Calculated properties

Task: estimate the PBE+U result for BiPFe2O6 (R3m) (no spin) (remark: doubtful: it includes the strain energy of another functional's geometry).
Answer: energy relative to the ferromagnetic start 2438 meV per Fe atom

Task: estimate the PBE+D3(BJ) result for VSnS2Se2 (P3m1) (-0.8% biaxial strain in the (0001) plane).
Answer: strain normal to the (0001) plane 0.797 %

Q: What does PBEsol give for PdRuSi (P-62m) (+2% biaxial strain in the (0001) plane)?
A: The net magnetic moment is 0.10 μB per atom.

Task: estimate the r²SCAN result for YSc2GaN4 (R-3m) (on the lattice of YSc2InN4).
Answer: elastic constant C11 288.1 GPa, elastic constant C12 106.5 GPa, elastic constant C13 48.02 GPa, elastic constant C33 347.6 GPa and elastic constant C44 60.98 GPa

Task: estimate the r²SCAN result for In2AlN3 (P3m1).
Answer: volume 13.8 Å³ per atom

As measured, Fe5Co4Ni (alloy, Im-3m) has a saturation moment per atom of 2.126 μB (300 K, VSM saturation at room temperature).
Q: What does PBE give for Fe5Co4Ni (P4/mmm)?
A: The net magnetic moment is 2.15 μB per atom.

Task: estimate the LDA result for a 2D sheet of WS2 (remark: without LO-TO splitting).
Answer: highest zone-center phonon frequency 443 cm⁻¹

Experiment gives CoPt (CuAuI type, P4/mmm) an ordered moment of 1.6 μB (for Co, atomically ordered).
Q: What does r²SCAN give for Bh-ordered CoPt?
A: The density of states within about 0.2 eV of the Fermi level is 0.854 states/eV per atom, the mean Fermi velocity is 4.236 10⁵ m/s, the spin polarisation near the Fermi level is -64.03 % and the largest spin moment on one atom is 2.079 μB.

Q: What does GLLB-SC give for CaCdAsI (Pmm2) (+2% uniaxial strain along [001])?
A: The calculated smallest direct gap is 2.438 eV.

Task: estimate the PBE+D3(BJ) result for RbCaBr3 (Pm-3m).
Answer: calculated smallest direct gap 4.456 eV

Q: What does PBEsol give for CaMnSi (P4/nmm)?
A: The formation energy is -0.37 eV per atom.

Task: estimate the PBE+U result for Zn4FeGaO7 (P63/mmc).
Answer: volume 11.8 Å³ per atom

Q: What does LAK give for TaNbCN (P63mc) (+1.6% biaxial strain in the (0001) plane, other dimensions held)?
A: The density of states within about 0.2 eV of the Fermi level is 0.273 states/eV per atom.

Task: estimate the SevenNet-0 (machine-learned potential) result for Ti3VO8 (C2/m) (+3% uniaxial strain along [010]).
Answer: volume 10.7 Å³ per atom

Q: What does r²SCAN give for W3MoO8 (P-6m2) (remark: doubtful: it includes the strain energy of another functional's geometry)?
A: The formation energy is -2.05 eV per atom.

When Sr (Fm-3m) is measured, the volume is 56.32 Å³/atom (diffraction).
Task: estimate the PBEsol result for hcp Sr (P63/mmc).
Answer: volume 52.3 Å³ per atom

Task: estimate the PET-OMat-S (machine-learned potential) result for PbFe2SnO6 (P4/mmm) (remark: without LO-TO splitting).
Answer: highest zone-center phonon frequency 551 cm⁻¹

Task: estimate the revPBE result for a 2D sheet of HfSnSeS3 (+1.6% uniaxial strain in its plane, at right angles to a shortest lattice vector, other dimensions held).
Answer: ionization potential 6.41 eV

Q: What does HSE06@PBE give for a 2D sheet of ordered W0.5Mo0.5O3 (remark: doubtful)?
A: The ionization potential is 9.27 eV.

Q: What does LDA give for a 2D sheet of SbI3 (-1.6% biaxial strain in its plane) (remark: without LO-TO splitting)?
A: The highest zone-center phonon frequency is 196 cm⁻¹.

Measurements on BaTiO3 (R3m) find a highest zone-centre phonon of 522 cm⁻¹ (single crystal, Raman scattering).
Q: What does rigid-ion Morse (force field) give for rhombohedral BaTiO3 (remark: doubtful; without LO-TO splitting)?
A: The highest zone-center phonon frequency is 645 cm⁻¹.

Q: What does HSE06 give for CaVAsO6 (Cm) (+0.5% biaxial strain in the (001) plane)?
A: The calculated smallest direct gap is 3.923 eV.

Q: What does GLLB-SC give for ZnCO3 (R-3c) (on the lattice of CdCO3) (remark: doubtful)?
A: The hole mass (harmonic mean over directions) is 2.386 m_e.

Task: estimate the PBE result for ordered K0.5Na0.5Cl (P-3m1).
Answer: calculated band gap 4.91 eV

Q: What does PBE give for ordered Hf0.5Zr0.5O2 (P-4m2) (-1.5% uniaxial strain along [001], other dimensions held) (remark: without LO-TO splitting)?
A: The highest zone-center phonon frequency is 648 cm⁻¹.

Q: What does MACE-MPA-0 (machine-learned potential) give for Sr2RuHfO6 (I4/m)?
A: The volume is 13.3 Å³ per atom.

Q: What does r²SCAN give for Sr2PbNbO6 (P4/mmm)?
A: The density of states within about 0.2 eV of the Fermi level is 0.053 states/eV per atom.

Q: What does r²SCAN give for GaBN2 (P3m1) (+1.6% biaxial strain in the (0001) plane)?
A: The energy relative to the unstrained cell is 6.805 meV/atom and the mean in-plane stress, positive in tension is 8.112 GPa.

Task: estimate the PBE result for Sn2Cd2Se3Te (Pmmm) (+0.75% biaxial strain in the (001) plane).
Answer: volume 27.2 Å³ per atom

In experiments on MnPtSb (F-43m), the saturation moment per atom is 1.3 μB (C1b, approximate value).
Task: estimate the WC+SOC result for half-Heusler MnPtSb.
Answer: net magnetic moment 1.34 μB per atom

When MnCoGe (hexagonal Ni2In-type, P63/mmc) is measured, the ordered moment is 2.4 μB (for Mn, NMR).
Q: What does PBE give for hexagonal MnCoGe (+2.4% biaxial strain in the (0001) plane)?
A: The density of states within about 0.2 eV of the Fermi level is 0.752 states/eV per atom, the spin polarisation near the Fermi level is -4.20 %, the largest spin moment on one atom is 2.805 μB, the energy relative to the unstrained cell is 16.63 meV/atom and the mean in-plane stress, positive in tension is 8.710 GPa.

Q: What does PBE0@PBE give for Ba2ZnN2 (I4/mmm)?
A: The calculated smallest direct gap is 1.934 eV.